{"formula": "tetragonal Pt4NiCu5", "sg": "P4/mmm, #123", "xc": "PET-OMat-S (machine-learned potential)", "bulk modulus K [GPa]": 182}
{"formula": "rhombohedral ordered Y2Hf0.5Zr1.5O7", "sg": "R-3m, #166", "case": "-1.5% (0001) biaxial strain", "xc": "r2SCAN", "ε_zz (z normal to the (0001) plane) [%]": 1.150}
{"formula": "MoP2", "sg": "Cmc21", "xc": "r2SCAN", "density of electronic states g(E) within roughly 0.2 eV on either side of the Fermi level [states/eV per atom]": 0.160, "VRH shear modulus G [GPa]": 135.7, "VRH Young's modulus [GPa]": 325.9, "ΔE (vs. C2/m phase) [meV/atom]": -35.26, "Poisson's ratio (Voigt–Reuss–Hill average)": 0.201, "isotropic aggregate V_P [km/s]": 7.825}
{"formula": "tetragonal YTaN2O", "sg": "P4mm, #99", "xc": "TASK", "calculated minimum vertical band gap [eV]": 2.359, "lab value": "YTaN2O (alloy, Pnma): band gap 2.1 eV (diffuse reflectance)"}
{"formula": "monoclinic Pb5Si4C3", "sg": "Pm, #6", "case": "at 0.5 gigapascals", "xc": "r2SCAN", "a-axis lattice constant [angstrom]": 7.313, "b lattice parameter [angstrom]": 3.921, "unit cell dimension c [angstrom]": 9.604, "density [g/cc]": 7.147, "⟨d_NN⟩ [angstrom]": 2.101, "minimum first-shell distance around C [angstrom]": 1.352}
{"formula": "hexagonal VRh3", "sg": "P6_3/mmc, #194", "xc": "mBEEF", "remark": "doubtful: it includes the strain energy of another functional's geometry", "heat of formation [eV atom⁻¹]": -0.46}
{"formula": "cubic InN", "sg": "F-43m, #216", "case": "at 5 gigapascals", "xc": "vdW-DF-C09", "average volume per atom [Å³/atom]": 15.4, "lab value": "InN (P63mc) at ambient pressure: volume 15.39 Å³/atom (diffraction)"}
{"formula": "cubic MnAu2Sn", "sg": "Fm-3m, #225", "case": "uniaxial strain ε = -1.5% along [111]", "xc": "PBEsol", "a-axis lattice constant [angstrom]": 6.587, "density [g/cc]": 13.20, "⟨d_NN⟩ [angstrom]": 2.807, "minimum first-shell distance around Mn [angstrom]": 2.801, "maximum distance from Mn to its first-shell neighbors [angstrom]": 2.869, "mean ε_trans [%]": 0.546}
{"formula": "monoclinic Na3BrI2", "sg": "Cc, #9", "case": "P1 configuration, 56% heteroatomic pairs", "xc": "r2SCAN", "remark": "doubtful: it includes the strain energy of another functional's geometry", "heat of formation [eV atom⁻¹]": -1.62}
{"formula": "hexagonal LuF3", "sg": "P6_3/m, #176", "xc": "r2SCAN", "calculated minimum vertical band gap [eV]": 8.708}
{"formula": "tetragonal LaMnSiN", "sg": "P4/nmm, #129", "case": "uniaxial strain ε = -1.2% along [001]", "xc": "PBEsol", "mean ε_trans [%]": 0.372}
{"formula": "scheelite SrWO4", "sg": "I4_1/a, #88", "case": "uniaxial strain ∥ [110]: +3%, transverse dimensions constant", "xc": "AK13", "remark": "doubtful", "hole effective mass (harmonic mean over directions) [m_0]": 3.379}
{"formula": "tetragonal Au2CuSb", "sg": "P4/mmm, #123", "xc": "RPA@r2SCAN", "heat of formation [eV atom⁻¹]": 0.08}
{"formula": "GeBiTe3", "sg": "R-3", "case": "on the lattice of SiBiTe3", "xc": "B1WC", "calculated VBM–CBM gap [eV]": 1.09}
{"formula": "tetragonal RbNa2VO4", "sg": "I-42m, #121", "xc": "HSE06", "average volume per atom [Å³/atom]": 16.0}
{"formula": "TiRhCu2Ni2", "sg": "Imm2", "xc": "PBEsol", "density of electronic states g(E) within roughly 0.2 eV on either side of the Fermi level [states/eV per atom]": 0.814, "VRH shear modulus G [GPa]": 91.76, "VRH Young's modulus [GPa]": 240.2, "Poisson's ratio (Voigt–Reuss–Hill average)": 0.309, "isotropic aggregate V_P [km/s]": 6.030, "S-wave velocity of the polycrystalline material [km/s]": 3.171}
{"formula": "hexagonal Al2SnN", "sg": "P6_3/mmc, #194", "xc": "PET-MAD-S 1.6 (machine-learned potential)", "remark": "doubtful: it relaxed to a cell whose proportions differ from the given one's by over 8%", "VRH shear modulus G [GPa]": 33.60, "VRH Young's modulus [GPa]": 90.82, "C11 [GPa]": 184.3, "C12 [GPa]": 84.24, "C13 [GPa]": 77.75, "C33 [GPa]": 108.2}
{"formula": "monoclinic HgSnZn2Te4", "sg": "C2/m, #12", "xc": "PET-OMAD-S (machine-learned potential)", "average volume per atom [Å³/atom]": 25.6}
{"formula": "tetragonal Co3Ni5", "sg": "P4/mmm, #123", "xc": "PBEsol+DMFT", "largest long-lived d-shell local moment in the paramagnetic state [μ_B]": 1.047, "maximum equal-time d-shell moment [μ_B]": 1.675, "mass enhancement factor": 2.410}
{"formula": "cubic TiFeO3", "sg": "Pm-3m, #221", "xc": "PBEsol", "remark": "doubtful", "average volume per atom [Å³/atom]": 9.5, "lab value": "TiFeO3 (R-3): volume 10.53 Å³/atom (diffraction)"}
{"formula": "2H-CuAlO2", "sg": "P63/mmc", "xc": "r2SCAN+D4", "electron band mass [m_0]": 0.71}
{"formula": "monoclinic Cs2KInF4", "sg": "Cm, #8", "xc": "HSE06", "calculated VBM–CBM gap [eV]": 3.94}
{"formula": "cubic Te", "sg": "Pm-3m, #221", "case": "at 1.5 gigapascals", "xc": "HSE12s", "calculated VBM–CBM gap [eV]": 0.00, "lab value": "Te (P3121) at ambient pressure: band gap 0.34 eV (crystalline Te)"}
{"formula": "rhombohedral Mn2Fe2Ni3", "sg": "R3m, #160", "case": "at 10 gigapascals", "xc": "BEEF-vdW", "density of electronic states g(E) within roughly 0.2 eV on either side of the Fermi level [states/eV per atom]": 1.376, "electron spin polarization in an energy window around E_F [%]": -3.68, "maximum local spin moment [μ_B]": 1.919}
{"formula": "rhombohedral Zr2V2C3", "sg": "R3m, #160", "xc": "SCAN+rVV10", "remark": "doubtful: it includes the strain energy of another functional's geometry", "heat of formation [eV atom⁻¹]": -0.61}
{"formula": "monoclinic La4AgZn2Al", "sg": "C2/m, #12", "case": "R-3m ordering", "xc": "WC", "density of electronic states g(E) within roughly 0.4 eV on either side of the Fermi level [states/eV per atom]": 0.896}
{"formula": "cubic Ta6NiPt", "sg": "Pm-3, #200", "xc": "r2SCAN", "heat of formation [eV atom⁻¹]": -0.27}
{"formula": "triclinic C3H6N8", "sg": "P-1, #2", "case": "+1% (001) biaxial strain", "xc": "r2SCAN+D3(BJ)", "maximum distance from C to its first-shell neighbors [angstrom]": 1.388, "ε_zz (z normal to the (001) plane) [%]": -0.464}
{"formula": "tetragonal HfV2WO10", "sg": "P4, #75", "case": "at 5 gigapascals", "xc": "r2SCAN", "strong optical absorption onset E_onset at 10 μm⁻¹ [eV]": 3.439, "reflectivity R(λ = 589 nm) [%]": 20.83, "n(589 nm)": 2.678, "extinction coefficient at 589 nm": 0.067, "n(193 nm)": 1.983, "extinction coefficient at 193 nm": 1.006}
{"formula": "trigonal ordered ZnS0.625Se0.25Te0.125", "sg": "P3m1, #156", "case": "-0.75% (0001) biaxial strain", "xc": "r2SCAN", "strong optical absorption onset E_onset at 10 μm⁻¹ [eV]": 3.555, "reflectivity R(λ = 589 nm) [%]": 20.68, "n(589 nm)": 2.668, "extinction coefficient at 589 nm": 0.023, "n(193 nm)": 2.485, "extinction coefficient at 193 nm": 2.293}
{"formula": "trigonal VSn4S6Se4", "sg": "P3m1, #156", "xc": "HSE06", "calculated VBM–CBM gap [eV]": 0.00}
{"formula": "trigonal FeMn2Pt3", "sg": "P3m1, #156", "xc": "HSE06", "remark": "not the ground state", "heat of formation [eV atom⁻¹]": -0.35}